How well do first-principles methods describe Ag4TeO4S (P213)?

### Lattice constant a
| source | value | notes |
|---|---|---|
| DFT-PBEsol | 8.646 Å | calculated |
| DFT (r2SCAN) | 8.74 Å | calculated |
| expt. | 8.626 Å | powder X-ray diffraction |